| formula | symmetry | method | average volume per atom [A^3/atom] | lab value |
|---|---|---|---|---|
| CsHoS2 | R-3m, #166 | r2SCAN | 28.7 | - |
| NaInSe2 | I-42d, #122 | HSE06 | 30.8 | NaInSe2 (R-3m): volume 23.79 Å³/atom (diffraction) |